Calculated properties

trigonal Hf₃V₇CrAl (P3m1, No. 156)
functional: r²SCAN
remark: the magnetic order is undecided
maximum atomic magnetic moment μ_max: 3.13 μ_B
magnetization: 0.00 T
spin polarization ratio at the Fermi energy (absolute value): 0.00 %

LiMn2CuAs2 (P-4m2)
functional: r²SCAN
maximum atomic magnetic moment μ_max: 3.98 μ_B
magnetization: 0.00 T
magnetic energy difference ΔE = E_other − EFM (lowest-energy other order): -402.9 meV per magnetic atom

KBa5Hf4OsTcO18 (P2/m)
functional: r²SCAN
maximum atomic magnetic moment μ_max: 1.66 μ_B
magnetic energy difference ΔE = E_other − EFM (lowest-energy other order): -49.4 meV per magnetic atom

orthorhombic BaHfAg₄ (Pmma, No. 51)
functional: r²SCAN
remark: the magnetic order is undecided
maximum atomic magnetic moment μ_max: 0.08 μ_B
magnetization: 0.02 T
spin polarization ratio at the Fermi energy (absolute value): 1 %

triclinic Mg₃RuO₅ (P1̄, No. 2)
functional: r²SCAN
maximum atomic magnetic moment μ_max: 1.13 μ_B
magnetization: 0.00 T
magnetic energy difference ΔE = E_other − EFM (lowest-energy other order): -5 meV per magnetic atom

orthorhombic Rb₂CuS₂ (Immm, No. 71)
functional: r2SCAN+rVV10
maximum atomic magnetic moment μ_max: 0.34 μ_B
magnetization: 0.00 T
magnetic energy difference ΔE = E_other − EFM (lowest-energy other order): -42 meV per magnetic atom

monoclinic SrTcO₃ (C2/c, No. 15)
functional: r²SCAN
maximum atomic magnetic moment μ_max: 1.47 μ_B
magnetization: 0.00 T
magnetic energy difference ΔE = E_other − EFM (lowest-energy other order): -258 meV per magnetic atom
experiment: SrTcO3 (perovskite, Pnma): ordered moment 1.9 μB (powder, for Tc, earlier experiment)

SrFe4O7 (P-31m)
functional: r2SCAN+U
maximum atomic magnetic moment μ_max: 3.92 μ_B
magnetization: 0.00 T
magnetic energy difference ΔE = E_other − EFM (lowest-energy other order): -223 meV per magnetic atom

tetragonal Y₂Co₂Pd (I4/mmm, No. 139)
functional: PBEsol
maximum atomic magnetic moment μ_max: 1.38 μ_B
magnetization: 0.00 T
spin polarization ratio at the Fermi energy (absolute value): 0.00 %
magnetic energy difference ΔE = E_other − EFM (lowest-energy other order): -5 meV per magnetic atom

trigonal CaTiP₂O₆ (P312, No. 149)
functional: r2SCAN+U
maximum atomic magnetic moment μ_max: 1.38 μ_B
magnetization: 0.00 T
magnetic energy difference ΔE = E_other − EFM (lowest-energy other order): -3 meV per magnetic atom

tetragonal MnCo₃Ga₄ (P4/mmm, No. 123)
functional: r²SCAN
maximum atomic magnetic moment μ_max: 3.19 μ_B
magnetization: 0.26 T
spin polarization ratio at the Fermi energy (absolute value): 18 %
magnetic energy difference ΔE = E_other − EFM (lowest-energy other order): 11 meV per magnetic atom

orthorhombic Bi₂Fe₂O₇ (Ima2, No. 46)
functional: r²SCAN
maximum atomic magnetic moment μ_max: 3.66 μ_B
magnetization: 0.00 T
magnetic energy difference ΔE = E_other − EFM (lowest-energy other order): -73 meV per magnetic atom

monoclinic Mn₇Se₈ (C2/m, No. 12)
functional: r²SCAN
remark: the magnetic order is undecided
maximum atomic magnetic moment μ_max: 4.27 μ_B
magnetization: 0.13 T
spin polarization ratio at the Fermi energy (absolute value): 32 %
magnetic energy difference ΔE = E_other − EFM (lowest-energy other order): -70 meV per magnetic atom

monoclinic Cu₇PdO₆ (C2/m, No. 12)
functional: r2SCAN+U
maximum atomic magnetic moment μ_max: 0.65 μ_B
magnetization: 0.00 T
magnetic energy difference ΔE = E_other − EFM (lowest-energy other order): -19 meV per magnetic atom

trigonal Nb₄Mn₆NiBe (P3̄m1, No. 164)
functional: r²SCAN
maximum atomic magnetic moment μ_max: 2.96 μ_B
magnetization: 0.00 T
spin polarization ratio at the Fermi energy (absolute value): 0.00 %
magnetic energy difference ΔE = E_other − EFM (lowest-energy other order): -123.1 meV per magnetic atom

tetragonal Cs₃FeI₅ (I4/mcm, No. 140)
functional: r2SCAN+U+rVV10
remark: the magnetic order is undecided
maximum atomic magnetic moment μ_max: 3.58 μ_B
magnetization: 0.11 T
magnetic energy difference ΔE = E_other − EFM (lowest-energy other order): 0.0 meV per magnetic atom

trigonal Zn₃NiTe₅ (P3, No. 143)
functional: r2SCAN+rVV10
remark: the magnetic order is undecided
maximum atomic magnetic moment μ_max: 0.40 μ_B
magnetization: 0.01 T
spin polarization ratio at the Fermi energy (absolute value): 12 %
magnetic energy difference ΔE = E_other − EFM (lowest-energy other order): 0.0 meV per magnetic atom

trigonal TlNiInI₆ (P312, No. 149)
functional: r2SCAN+U+rVV10
maximum atomic magnetic moment μ_max: 1.54 μ_B
magnetization: 0.00 T
magnetic energy difference ΔE = E_other − EFM (lowest-energy other order): -2 meV per magnetic atom

orthorhombic Cs₂KOsO₆ (Fmm2, No. 42)
functional: HSE06
maximum atomic magnetic moment μ_max: 0.82 μ_B
magnetization: 0.06 T
magnetic energy difference ΔE = E_other − EFM (lowest-energy other order): 0.0 meV per magnetic atom

tetragonal PbTiO₂ (I4̄m2, No. 119)
functional: r2SCAN+U+rVV10
remark: the magnetic order is undecided
maximum atomic magnetic moment μ_max: 0.25 μ_B
magnetization: 0.06 T
spin polarization ratio at the Fermi energy (absolute value): 49 %
magnetic energy difference ΔE = E_other − EFM (lowest-energy other order): 0.0 meV per magnetic atom

orthorhombic LiNi₈Si₂ (Immm, No. 71)
functional: r²SCAN
remark: the magnetic order is undecided
maximum atomic magnetic moment μ_max: 0.05 μ_B
magnetization: 0.02 T
spin polarization ratio at the Fermi energy (absolute value): 11 %
magnetic energy difference ΔE = E_other − EFM (lowest-energy other order): 0.0 meV per magnetic atom

orthorhombic Cu₃PdO₄ (Cmmm, No. 65)
functional: r2SCAN+U
remark: the magnetic order is undecided
maximum atomic magnetic moment μ_max: 0.67 μ_B
magnetization: 0.00 T
magnetic energy difference ΔE = E_other − EFM (lowest-energy other order): -23 meV per magnetic atom

orthorhombic Y₂CuHfO₆ (Pmc2₁, No. 26)
functional: r²SCAN
remark: the magnetic order is undecided
maximum atomic magnetic moment μ_max: 0.65 μ_B
magnetization: 0.09 T
magnetic energy difference ΔE = E_other − EFM (lowest-energy other order): -1 meV per magnetic atom

orthorhombic PrCoO₃ (Cmcm, No. 63)
functional: r2SCAN+U
remark: 4f moments left out
maximum atomic magnetic moment μ_max: 2.78 μ_B
magnetization: 0.00 T
magnetic energy difference ΔE = E_other − EFM (lowest-energy other order): -36 meV per magnetic atom